Computed values

crystal, space group, experimental value, theory, remark, result
potassium beryllium gallium arsenide (KBeGaAs2), I-4m2, -, r²SCAN+rVV10, -, mass density 4.11 g cm⁻³; energy above the convex hull of competing phases 42 meV atom⁻¹; cohesive energy of the solid 3.26 eV per atom
KTh2AsSe3, Cc, -, DFT-r2SCAN, -, enthalpy of formation -1.7 eV per atom
K4(CO3)(O2), Cm, -, DFT-r2SCAN, -, magnetization M 0.0 μB/atom
intermetallic Tm2Ir3Cu, R-3m, -, DFT-r2SCAN, 4f moments left out, magnetization M 0.0 μB/atom
UVS3, Pnma, -, DFT-r2SCAN, -, enthalpy of formation -1.7 eV per atom
Mn5Ge2Si, Cmcm, -, DFT-r2SCAN, -, volume per atom 13 Å³ per atom
silver zirconium sulfide (Ag2ZrS3), C2/m, -, HSEsol, -, computed minimum vertical gap between the valence and conduction bands 1.59 eV; mass density 5.75 g cm⁻³; energy above the convex hull of competing phases 64 meV atom⁻¹
chromium tantalum fluoride (CrTaF8), C2/c, -, r²SCAN+U, -, enthalpy of formation -3.2 eV per atom
ThGeOTe2, P4/nmm, -, DFT-HSE06, -, computed energy band gap 0.0 eV
Na3BiO4, P2/c, "band gap 2.61 eV (monoclinic, powder)", DFT-PBE, -, computed energy band gap 1.1 eV
tungsten cobalt silicide (W6Co16Si7), Fm-3m, -, DFT-r2SCAN, -, enthalpy of formation -0.2 eV per atom
Na2LaSbO, P4/mmm, -, DFT-PBE, -, enthalpy of formation -1.5 eV per atom
PH5F4, Cm, -, r²SCAN+D4, -, magnetization M 0.0 μB/atom
sodium copper carbide (NaCuC2), P4/mmm, -, r²SCANh, -, magnetization M 0.0 μB/atom
intermetallic Sr2CaMgSn2, Pmc21, -, DFT-HSE06, -, computed energy band gap 0.4 eV
MgH2SO4F2, P21/c, -, DD-r²SCANH, -, computed energy band gap 12.0 eV